First-principles data

Q: What does r2SCAN+U give for La15AgCu16O48 [I4/mmm]?
A: The maximum local magnetic moment is 0.79 μ_B, the spontaneous magnetization is 0.00 T and the energy of the lowest non-ferromagnetic order relative to the ferromagnetic state is -158 meV per magnetic atom.

Q: What does r2SCANh give for triclinic W4PoTe11O48 [P-1, No. 2]?
A: The magnetization M is 0.00 μB/atom.

Q: What does HSE06 give for tetragonal KTaN2 (potassium tantalum nitride) [I-42d, No. 122]?
A: The calculated min. direct gap is 3.68 eV.
Measurements on KTaN2 (Pbca) find a band gap of 2.5 eV (powder, diffuse reflectance).

Task: estimate the HSE06+D3 result for orthorhombic Cs2KTlW2S8 [Pmc21, No. 26].
Answer: calculated min. direct gap 2.87 eV and crystal density 4.63 g/cm³

Task: estimate the r²SCAN result for rhombohedral MgAl2N2 (magnesium aluminum nitride) [R-3m, No. 166].
Answer: E_f -1.10 eV/atom

Q: What does r²SCAN give for La2Cu2Se3S [P21]?
A: The elastic shear modulus is 34 GPa and the Young's modulus (Y) is 86 GPa.

Q: What does r²SCAN give for a neutral O-site vacancy in trigonal Ba7Ta8O24 (barium tantalum oxide) [P-3m1, No. 164]?
A: The change in total supercell magnetisation on introducing a vacancy is 0.00 μ_B.

Q: What does r2SCAN+rVV10 give for trigonal KSr3Cu3Si5 (potassium strontium copper silicide) [P3m1, No. 156]?
A: The calculated band gap E_g is 0.00 eV.

Task: estimate the r2SCAN+rVV10 result for the (110) surface of RuBi2 [Pnnm].
Answer: surface formation energy 1.20 J/m2

Task: estimate the r²SCAN result for Lu9V6C14 [C2/m].
Answer: elastic shear modulus 130 GPa and Young's modulus (Y) 312 GPa

Q: What does r2SCAN+rVV10 give for orthorhombic In2AlAs3 (indium aluminum arsenide) [Cmc21, No. 36]?
A: The cell volume per atom is 26.1 Å³/atom.

Task: estimate the r²SCAN result for rhombohedral LiZnFeMo3O8 [R3m, No. 160].
Answer: compression modulus 188 GPa

Q: What does r²SCAN give for orthorhombic RuB2 (ruthenium boride) [Pmmn, No. 59]?
A: The cell volume per atom is 9.0 Å³/atom.
Experiment gives RuB2 (Pmmn) a volume of 8.97 Å³/atom (diffraction).

Q: What does r2SCAN+rVV10 give for Cs3Sr2F7 [I4/mmm]?
A: The magnetization M is 0.00 μB/atom.

Q: What does r²SCAN give for the (11-20) surface of hexagonal Hf5Ge3B [P63/mcm, No. 193]?
A: The surface formation energy is 1.95 J/m2.

Task: estimate the r2SCAN+rVV10 result for hexagonal HgAl2Se2 (mercury aluminum selenide) [P-6m2, No. 187].
Answer: cell volume per atom 26.7 Å³/atom

Task: estimate the r2SCAN, against HSE06's band edges result for a Tl-site vacancy in tetragonal TlLaMo2O8 (thallium lanthanum molybdenum oxide) [I-4, No. 82].
Answer: acceptor level above the VBM 0.77 eV and depth of the deepest CTL from the closest band edge 0.77 eV

Task: estimate the r2SCAN+rVV10 result for Zn3BeTe4 [P63mc].
Answer: E_f -0.50 eV/atom

Q: What does r²SCAN give for the (52-70) surface of Zn12TiS13 [R3] (remark: on the first side of (52−70), next to Ti)?
A: The r²SCAN co-adsorption energy of adjacent H2 fragments is -0.04 eV.

Task: estimate the r²SCAN result for the (0001) surface of trigonal K4Li3Tl2Ga3F18 [P-3m1, No. 164].
Answer: surface formation energy 0.40 J/m2

Task: estimate the r2SCAN+rVV10 result for the (100) surface of monoclinic KSrRh3PtBi4 [Pm, No. 6].
Answer: surface formation energy 0.77 J/m2

Q: What does rev-vdW-DF2 give for Ta6PdSbSe [P4mm]?
A: The E_f is -0.26 eV/atom.

Task: estimate the r²SCAN result for tetragonal BaPd2Si2 (barium palladium silicide) [P4/mmm, No. 123].
Answer: compression modulus 88 GPa

Task: estimate the HSE06 result for tetragonal Cu3AsTe4 [I-42m, No. 121].
Answer: calculated band gap E_g 0.00 eV